DFT results

- Mg2La2Pd [I4/mmm], on the lattice of Mg2Sc2Pd: HSE06 hybrid DFT lowest optical phonon at the zone centre (negative if imaginary) 62.89 cm⁻¹
- Na2RbPS4 [I-42m]: DFT (PBEsol) formation energy -0.95 eV per atom
- Cd$_3$S$_2$Se [Imm2]: HSE06 hybrid DFT volume 26.6 Å³ per atom
- TaNbN [P4/nmm]: DFT (PBEsol) elastic constant C33 428.0 GPa, elastic constant C44 94.28 GPa, Poisson's ratio (Hill average) 0.307, longitudinal speed of sound in a polycrystal 5.934 km/s, transverse speed of sound in a polycrystal 3.132 km/s, elastic Debye temperature 445.1 K
- L12 Ni$_3$Ge, -0.8% uniaxial strain along [111]: r2SCAN-L volume 11.2 Å³ per atom
- HfSn$_3$SSe$_7$ [P3m1], +1.2% biaxial strain in the (0001) plane: HSE06+D3(BJ) volume 24.4 Å³ per atom
- ordered Be$_2$Zr$_{0.5}$Ti$_{0.5}$ [Immm], -0.5% biaxial strain in the (001) plane: HISS theoretical band gap 0.00 eV
- Ba2CuNiGe6 [Amm2]: DFT (PBEsol) (remark: without LO-TO splitting) highest zone-center phonon frequency 221 cm⁻¹
- Cu₂ScLaO₂Te₂ [P4mm], lattice fixed to that of YScCu₂O₂Te₂: MACE-MPA-0 (machine-learned potential) (remark: without LO-TO splitting) highest zone-center phonon frequency 461 cm⁻¹
- TiNi$_2$Si [P6$_3$/mmc]: PET-OMat-S (machine-learned potential) lowest optical phonon at the zone centre (negative if imaginary) 119.3 cm⁻¹
- SnSi2Ge3 [P3m1]: PET-OMat-S (machine-learned potential) bulk modulus 59 GPa
- Ba$_2$YZrO$_6$ [C2/m], +2.4% biaxial strain in the (001) plane: r2SCAN meta-GGA volume 16.3 Å³ per atom
- Y$_2$Pt$_3$PdAl$_2$ [P3m1]: TM (remark: doubtful: it includes the strain energy of another functional's geometry) formation energy -1.03 eV per atom
- PtO$_2$ [P6$_3$mc], -2% biaxial strain in the (0001) plane: DFT-LDA energy relative to the unstrained cell 13.37 meV/atom, mean in-plane stress, positive in tension -9.708 GPa
- Ga$_2$S$_3$ [Pbcn]: r2SCAN meta-GGA volume 17.7 Å³ per atom [observed: Ga2S3 (Cc): volume 21.34 Å³/atom (294 K, diffraction)]
- Ra$_2$SeF$_2$ [I4/mmm]: HSE06 hybrid DFT lattice constant a 4.317 Å, lattice constant c 14.30 Å, density 7.093 g/cm³, mean distance to the nearest neighbour 2.892 Å, mean distance from Se to its 20 nearest neighbours 3.978 Å